DFT results

With AK13, we obtain for Ba4TlIn3Sb4 [Cm] a hole mass (harmonic mean over directions) of 0.572 m_e.

With HSE06, we obtain for ordered BaGa0.5Al0.5 [R3m, no. 160] (+1.5% isotropic strain within the (0001) plane) a volume of 42.0 Å³ per atom.

With HSEsol, we obtain for GaTaSe4 [P2/c] a theoretical band gap of 0.52 eV.

With PET-MAD-S 1.6 (machine-learned potential), we obtain for CsLaTeSe [R3m] a lowest optical phonon at the zone centre (negative if imaginary) of 51.99 cm⁻¹.

Calculations on hexagonal Ni3Sn (+0.8% isotropic strain within the (10-10) plane) with PBEsol yield a volume of 12.5 Å³ per atom. As measured, unstrained Ni3Sn (P63/mmc) has a volume of 12.89 Å³/atom (diffraction).

With MACE-MPA-0 (machine-learned potential), we obtain for Ca1 Ir2 Zr1 [P4/mmm, no. 123] a bulk modulus of 117 GPa.

Calculations on Mg3BN3 [P4/mmm] with PET-MAD-S 1.6 (machine-learned potential) yield an elastic constant C44 of 18.08 GPa, a Poisson's ratio (Hill average) of 0.315, a longitudinal speed of sound in a polycrystal of 8.151 km/s, a transverse speed of sound in a polycrystal of 4.239 km/s and an elastic Debye temperature of 640.9 K.

Calculations on paramontroseite vanadium dioxide (+1% isotropic strain within the (001) plane) with PBEsol+U yield a magnetic moment of 0.33 μB per atom.

Calculations on ordered Cd0.5Hg0.5S0.5Te0.5 [R3m, no. 160] (-2.4% isotropic strain within the (10-10) plane) with PBEsol yield an energy relative to the unstrained cell of 6.593 meV/atom and a mean in-plane stress, positive in tension of -1.558 GPa.

With PET-OMAD-S (machine-learned potential), we obtain for Ba2 Co1 Fe1 Mn2 P4 [C222, no. 21] (at 6 GPa) (remark: without LO-TO splitting) a highest zone-center phonon of 453 cm⁻¹.

Calculations on K1 S2 Y1 [R-3m, no. 166] (+2% equibiaxial strain in (11-20), other strain components zero) with r²SCAN+D3(BJ)-ATM yield a theoretical band gap of 2.74 eV. As measured, K1 S2 Y1 (R-3m) has a band gap of 4.01 eV (doped, band edge in photoluminescence excitation).

Calculations on Br6 Cd1 Pb1 [R-3, no. 148] with PBEsol yield a shear modulus (Hill average) of 9.42 GPa, a Young's modulus (Hill average) of 24.37 GPa, an elastic constant C11 of 27.63 GPa, an elastic constant C12 of 10.47 GPa and an elastic constant C13 of 16.81 GPa.

With r2SCAN, we obtain for Au1 Ca1 Sb1 [P63mc, no. 186] ([1-100] axis strained uniaxially by -2.4%) a theoretical band gap of 0.00 eV.

Calculations on GaAsTe2 [R-3m] with r2SCAN yield a volume of 26.1 Å³ per atom.

With PBEsol, we obtain for Ir1 Ti1 [Cmmm, no. 65] a density of states within about 0.2 eV of the Fermi level of 0.770 states/eV per atom, a mean Fermi velocity of 3.704 10⁵ m/s, a shear modulus (Hill average) of 81.71 GPa, a Young's modulus (Hill average) of 220.7 GPa, a Poisson's ratio (Hill average) of 0.351 and a longitudinal speed of sound in a polycrystal of 5.097 km/s.

Calculations on In2 Mg3 Pd4 [P-3m1, no. 164] (using the Mg3Pd4Al2 cell parameters) with HSE06 yield a theoretical band gap of 0.00 eV.